Calculated properties

Crystal, Space group, System, Functional, Volume [Å³/atom], expt.
CsF7HfSr, #74, spin polarization neglected, r²SCAN, 18, -
BeCuSe2Tl, #119, -, r²SCAN+rVV10, 20, -
Ge3SSb2Ti3, #67, -, r²SCAN, 18, -
Hf4NaPd2Tc3, #123, -, r²SCAN, 18, -
Be2MgN2, #62, -, r²SCAN+rVV10, 8, Be2MgN2 (P-3m1): volume 7.70 Å³/atom (diffraction)
K2Na5O2Br2Cl, I4/mmm, -, r²SCAN, 22, -
BeGa2O4, #122, -, r²SCAN, 10, -
Ag2Au3S5, #12, -, r²SCAN, 22, -
NdP3SeTh, #11, -, r²SCAN, 23, -
CaCu3Si3Y2, #156, -, r²SCAN, 19, -
CsLu2In8, P4/mmm, no spin, GGA-PBE, 30, -
Ba2H6Ru, #225, -, r²SCAN+rVV10, 14, -
Ni2P5Ti4, #166, -, r²SCAN, 15, -
AlNbO6Sr2, #225, -, GGA-PBEsol, 12, -
BeO2Zn, #122, -, r²SCAN, 9, -
MgNiP, Pnma, -, r²SCAN, 13, -
B2BaIr6, #123, -, GGA-PBE, 16, -
BaH2O2, #8, -, r²SCAN+rVV10, 13, "BaH2O2 (P21/c): volume 12.54 Å³/atom (300 K, diffraction)"
CsNa2O4P, #63, -, r²SCAN, 16, -
Ga3Ge4Rh3, #121, -, r²SCAN, 16, -
F3NbO, #44, -, HSE06+D3, 13, -
K2PdAs2, Cmcm, -, r²SCAN+rVV10, 27, -
AgSe2Y, #19, -, r²SCAN+rVV10, 24, -
LiMgBe3N3, R-3m, -, r²SCAN, 7, -
InGa3Se4, P3m1, -, r²SCAN+rVV10, 26, -
LiMgCl3, R-3, -, r²SCAN+rVV10, 20, -
Al2Ba4Hf2O11, #194, -, r²SCAN, 14, -
F2SSn2, #164, -, r²SCAN, 20, -
Ba3O5Ti, #140, -, r²SCAN, 18, -
V6Au2Al2C3, P-3m1, -, r²SCAN, 12, -
Li2O4W, #227, -, r²SCAN, 11, Li2O4W (C2/c): volume 10.36 Å³/atom (diffraction)
Ge4O12ThZn2, #125, -, HSE06, 12, -